First-principles data

In experiments on unstrained Nb3Os (Pm-3n), the volume is 16.79 Å³/atom (diffraction). According to PBE, Cr3Si-type Nb<sub>3</sub>Os (-1% uniaxial strain along [001]) has a cell volume per atom of 17 Å^3/atom.